With PET-OMAD-S (machine-learned potential), we obtain for half-Heusler NbCoSb in F-43m, No. 216 a volume of 17.1 Å³ per atom.

With PBE, we obtain for rhombohedral Au-In compound AuIn<sub>2</sub> in R3m, No. 160 (-1.5% uniaxial strain along [0001]) a volume of 25.3 Å³ per atom. In experiments on unstrained AuIn2 (Fm-3m), the volume is 22.91 Å³/atom (diffraction).

Calculations on monoclinic PbSi<sub>2</sub>S in Cm, No. 8 (at 1.5 GPa) with LDA yield a volume of 20.6 Å³ per atom.

Calculations on CuScO2 in R3m with PBE yield a volume of 13.0 Å³ per atom. Measurements on CuScO2 (P63/mmc) find a volume of 12.74 Å³/atom (290 K, diffraction).

With CHGNet 0.3.0 (machine-learned potential), we obtain for cubic BaTiO3 in Pm-3m (-1.2% biaxial strain in the (001) plane) a volume of 13.0 Å³ per atom. Experiment gives unstrained BaTiO3 (Pm-3m) a volume of 12.86 Å³/atom (diffraction).

Calculations on SiGe in P3m1 (-1.5% biaxial strain in the (11-20) plane) with PBEsol yield a volume of 21.0 Å³ per atom.

With revPBE+D3(BJ), we obtain for Sn2GeSiO8 in P2/m (+1.5% biaxial strain in the (001) plane) a volume of 10.7 Å³ per atom.

With PET-OMat-S (machine-learned potential), we obtain for orthorhombic Ti<sub>2</sub>N<sub>2</sub>O in Cmcm, No. 63 (at 4 GPa) a volume of 13.5 Å³ per atom.

With PET-OMat-S (machine-learned potential), we obtain for hexagonal yttrium ruthenium tin silicide (YRu<sub>3</sub>SnSi) in P-6m2, No. 187 (+3.6% biaxial strain in the (0001) plane) a volume of 18.8 Å³ per atom.

With PET-MAD-S 1.6 (machine-learned potential), we obtain for Mg2Cd3Te5 in R3m (+1% uniaxial strain along [0001]) a volume of 34.7 Å³ per atom.

With PET-OMat-S (machine-learned potential), we obtain for orthorhombic Nb-W-Mo compound NbWMo in Fmm2, No. 42 (+3.6% biaxial strain in the (001) plane) a volume of 17.3 Å³ per atom.

With PBEsol, we obtain for trigonal ScAl<sub>4</sub>BN<sub>6</sub> in P3m1, No. 156 a volume of 10.3 Å³ per atom.

Calculations on Ba3ZrTi2O9 in Pmm2 (-1% uniaxial strain along [001]) with MACE-MPA-0 (machine-learned potential) yield a volume of 14.1 Å³ per atom.

With PBEsol, we obtain for Nb in Fm-3m a volume of 18.4 Å³ per atom. Experimentally, Nb (Im-3m) has a volume of 18.56 Å³/atom (diffraction).

Calculations on Zn2SSe in P3m1 (+1.5% uniaxial strain along [11-20]) with PBEsol yield a volume of 20.9 Å³ per atom.

Calculations on orthorhombic strontium scandium tin silicide (SrScSn<sub>2</sub>Si<sub>2</sub>) in Amm2, No. 38 (-1.5% biaxial strain in the (001) plane) with PET-OMat-S (machine-learned potential) yield a volume of 23.4 Å³ per atom.

Calculations on hexagonal TaNbCN in P6<sub>3</sub>mc, No. 186 (-0.8% biaxial strain in the (0001) plane) with PBEsol yield a volume of 10.9 Å³ per atom.

With PBE, we obtain for hexagonal RbAlSiO<sub>4</sub> in P6<sub>3</sub>, No. 173 (-1.5% uniaxial strain along [11-20]) a volume of 15.5 Å³ per atom.

With SevenNet-l3i5 (machine-learned potential), we obtain for FeB-type titanium monosilicide a volume of 14.9 Å³ per atom.

Calculations on monoclinic HfSiN<sub>2</sub>O in Cc, No. 9 with SevenNet-0+D3(BJ) (machine-learned potential) yield a volume of 15.1 Å³ per atom.

With AM05, we obtain for cubic perovskite AlBiO<sub>3</sub> in Pm-3m, No. 221 (at 2.5 GPa) a volume of 10.4 Å³ per atom.

With r2SCAN+rVV10, we obtain for cinnabar-type mercury oxide a volume of 16.1 Å³ per atom. As measured, HgO (Imm2) has a volume of 16.13 Å³/atom (diffraction).

With PBEsol, we obtain for BiFeTa2O8 in Cm (-1% uniaxial strain along [010]) a volume of 12.6 Å³ per atom.

Calculations on vacancy-ordered double perovskite cesium hexaiodostannate(IV) (+2% uniaxial strain along [001]) with PBE+D3(BJ) yield a volume of 44.7 Å³ per atom. Experimentally, unstrained Cs2SnI6 (Fm-3m) has a volume of 43.67 Å³/atom (293 K, diffraction).

With PBEsol, we obtain for Na3SbS3 in R3c a volume of 22.4 Å³ per atom.

Calculations on cubic Ba<sub>2</sub>SbTaO<sub>6</sub> in Fm-3m, No. 225 with PW91 yield a volume of 15.9 Å³ per atom.

Calculations on hexagonal ordered VW<sub>0.5</sub>Mo<sub>0.5</sub>S<sub>4</sub> in P-6m2, No. 187 with LDA (remark: doubtful) yield a volume of 16.3 Å³ per atom.

With PET-OMat-S (machine-learned potential), we obtain for monoclinic MgGePb<sub>2</sub>N<sub>4</sub> in C2, No. 5 a volume of 15.8 Å³ per atom.

Calculations on tetragonal Hf-Ag-Cd compound Hf<sub>2</sub>AgCd in P4mm, No. 99 (+3% biaxial strain in the (001) plane) with PBEsol yield a volume of 20.2 Å³ per atom.

With PBEsol, we obtain for cubic elemental silver in Fm-3m, No. 225 a volume of 16.6 Å³ per atom. Measurements on it find a volume of 16.87 Å³/atom (diffraction).

With WC, we obtain for ZrCo6Ge6 in P6/mmm (-1.6% biaxial strain in the (11-20) plane) a volume of 12.7 Å³ per atom. In experiments on unstrained ZrCo6Ge6 (P6/mmm), the volume is 13.32 Å³/atom (diffraction).

Calculations on orthorhombic Ge<sub>9</sub>C in Imm2, No. 44 with GFN1-xTB (tight binding) yield a volume of 21.7 Å³ per atom.